Computed values

We ran DFT (PBEsol) on face-centered cubic copper and found that its density of states within about 0.4 eV of the Fermi energy is 0.311 states/eV per atom.

When WMo2ReS8 in P-6m2 (+2.4% biaxial strain in the (0001) plane) is calculated with DFT-LDA, the density of states within about 0.4 eV of the Fermi energy is 0.261 states/eV per atom.

When ScMn6Sn6 in P6/mmm (alternating spin-up and spin-down (0001) planes) is calculated with DFT (PBE), the density of states within about 0.4 eV of the Fermi energy is 0.687 states/eV per atom and the largest single-site spin moment (m_max) is 2.612 μB. In experiments on ScMn6Sn6 (P6/mmm), the ordered moment is 2.19 μB (for Mn, 2 K, neutron diffraction).

When RuCoAl2 in P4/mmm (ordering with P4/mmm symmetry, 67% of pairs unlike) is calculated with DFT (PBEsol) (remark: doubtful), the density of states within about 0.4 eV of the Fermi energy is 0.561 states/eV per atom.

When Au2Ag3In5Sn2 in Cm ((001) in-plane biaxial strain of +1%) is calculated with DFT (PBEsol), the density of states within about 0.4 eV of the Fermi energy is 0.366 states/eV per atom.

We ran DFT (PBEsol) on GaWN2 in P63/mmc and found that its density of states within about 0.4 eV of the Fermi energy is 0.352 states/eV per atom.

When TiTaNbC3 in P-3m1 (at 8 GPa) is calculated with DFT-LDA, the density of states within about 0.4 eV of the Fermi energy is 0.307 states/eV per atom.

We ran DFT-LDA on Co3Ni2Si10 in Immm and found that its density of states within about 0.4 eV of the Fermi energy is 0.212 states/eV per atom.